Calculated properties

According to DFT-PBE, NbV₂O₆ (space group P3̄m1) (remark: doubtful) has a maximum local spin moment of 1.225 Bohr magnetons.

According to HSE06@PBE, AlB₃N₃As (space group Imm2) (with the lattice vectors of AlB₃N₃P) has a calculated band-gap energy of 1.67 eV.

At the DFT-PBEsol level, MgZnPI (space group P3m1) shows a calculated minimum direct band gap of 0.770 eV.

At the DFT-PBE level, ordered Zr₀.₅Hf₀.₅O₂ (space group Pmmn) shows a calculated band-gap energy of 4.22 eV.

At the PBE+U level, Li₂V₃InO₈ (space group C2/m) shows a formation energy from the elements of -2.37 eV/atom.

According to HSE06@PBE, ordered Ga₀.₇₅Al₀.₂₅N (space group P3m1) (+1% uniaxial deformation along [0001]) has a calculated minimum direct band gap of 3.287 eV. In experiments on Ga0.75Al0.25N (alloy, P63mc), the band gap is 3.95 eV (film, 106 nm, 300 K, spectroscopic ellipsometry).

According to PW91, Hf₂GeO₃ (space group P6̄m2) has an average DOS within approximately ±0.2 eV of the Fermi level of 0.601 states/eV per atom.

At the DFT-PBEsol level, ordered AlP₀.₈As₀.₂ (space group I4̄) (with the lattice vectors of Al₅P₄Sb) shows a calculated minimum direct band gap of 1.884 eV.

At the PET-OMat-S (machine-learned potential) level, bcc thallium shows an average volume per atom of 31.4 Å³ per atom. Measurements on it find a volume of 29.25 Å³/atom (diffraction).

According to DFT-PBEsol, BaSnZr₂O₆ (space group P4/mmm) has an average volume per atom of 14.4 Å³ per atom.

At the PBE+D3(BJ) level, WSTe (space group Cm) shows a calculated band-gap energy of 0.89 eV.

According to DFT (LDA), Sn3Ge3Si4 (space group Imm2) has a B_0 of 70 GPa.

According to rev-vdW-DF2, ScBSb₂ (space group Pmma) (with the lattice vectors of AlBSb₂) has an average DOS within approximately ±0.2 eV of the Fermi level of 0.501 states/eV per atom.

According to DFT-PBE, HfWO5 (space group Pmn21) (-1.5% uniaxial strain along [001], other dimensions held) has an E_strain of 3.060 meV atom⁻¹ and a uniaxial stress (+ tensile, − compressive) of -4.135 GPa.

At the DFT-PBEsol level, InGaZnO4 (space group R3m) shows a lattice parameter a of 3.318 angstrom, a unit-cell parameter c of 25.80 angstrom, a mass per unit volume of 6.359 g/cm³, a mean nearest-neighbor separation of 1.985 angstrom, a shortest O–X distance (X in the first shell) of 1.915 angstrom and a maximum first-shell bond length around oxygen of 2.196 angstrom. In the lab, InGaZnO4 (amorphous) shows a density of 5.9 g/cm³ (film, X-ray reflectivity).

According to DFT-PBE, zirconium germanate (ZrGeO₄) (space group P2₁/c) has an average volume per atom of 11.4 Å³ per atom. Measurements on ZrGeO4 (I41/a) find a volume of 10.41 Å³/atom (diffraction).

According to PET-OMat-S (machine-learned potential), Mg2Zn2S3Se (space group P1) (P1 order with 50% unlike pairs) has an average volume per atom of 22.5 Å³ per atom.

At the optB88-vdW level, Ca4PBiO (space group I4mm) (-0.5% biaxial strain in the (100) plane) shows an average volume per atom of 24.2 Å³ per atom.

According to DFT-r2SCAN, KLaTa₂O₆ (space group P4/mmm) (remark: doubtful: it includes the strain energy of another functional's geometry) has a formation energy from the elements of -3.03 eV/atom.

At the r2SCAN+rVV10 level, Ge₂Bi₂SeTe₄ (space group Cm) (remark: doubtful: the gap is so narrow that the bands may be crossed or inverted) shows a calculated minimum direct band gap of 0.294 eV.

At the DFT-PBE level, LiCuO₄ (space group Amm2) shows a calculated band-gap energy of 0.00 eV.

At the PBE+D3(BJ) level, ZrTiSe₂Te₂ (space group P2/m) ((001) plane strained biaxially by -0.8%) shows an average DOS within approximately ±0.2 eV of the Fermi level of 0.303 states/eV per atom, an E_strain of 1.174 meV atom⁻¹ and a direction-averaged in-plane stress σ_ip (positive for tension) of -0.690 GPa.

According to DFT-PBEsol, CuTaRuCo₅ (space group Pmm2) has a total magnetic moment per atom of 0.84 μB/atom.

According to DFT-r2SCAN, ZrCoSb (space group F4̄3m) (with the lattice vectors of ZrCoBi) has a calculated band-gap energy of 1.18 eV.

According to DFT-PBEsol, Ga₃As₂Sb (space group C222) has a formation energy from the elements of -0.23 eV/atom.

According to HSE06@PBE, K4PbO4 (space group P-1) has a calculated minimum direct band gap of 3.285 eV.

According to DFT-PBEsol, NbMo2C3 (space group P-62m) (at 10 GPa) has an average volume per atom of 10.2 Å³ per atom.

At the DFT-HSE06 level, NaLiCr₂F₈ (space group Immm) ((100) plane strained biaxially by +2.4%) shows a calculated band-gap energy of 5.14 eV.

According to DFT-PBEsol, wurtzite InAs (space group P63mc) has a second-order elastic constant C44 of 21.42 GPa, a Voigt-Reuss-Hill Poisson ratio ν_VRH of 0.301, a Vickers hardness predicted by an empirical model of 3.919 GPa, a longitudinal wave velocity of the polycrystalline aggregate of 4.032 km/s, a transverse wave speed c_T in a polycrystalline solid of 2.150 km/s and a Debye temperature from elastic constants of 235.3 K. Measurements on InAs (F-43m) find a Poisson's ratio of 0.28 (polycrystal), a Knoop hardness of 390 kgf/mm², a longitudinal speed of sound of 4.2 km/s and a transverse speed of sound of 2.35 km/s. Measurements on InAs (sphalerite, F-43m) find a Debye temperature of 249 K.

According to DFT-PBEsol, GeSi₅C₅Sn (space group Pm) ((001) plane strained biaxially by +2%) has a calculated band-gap energy of 0.00 eV.

According to DFT-r2SCAN, MoAl₂ (space group Fm3̄m) has an average DOS within approximately ±0.2 eV of the Fermi level of 0.510 states/eV per atom, a mean Fermi velocity ⟨v_F⟩ of 5.923 10⁵ m/s and a spin polarization near the Fermi level of -24.91 %.

According to DFT-PBEsol, MnFePtNi (space group Pmmm) (-1.5% uniaxial deformation along [001]) has a total magnetic moment per atom of 0.00 μB/atom.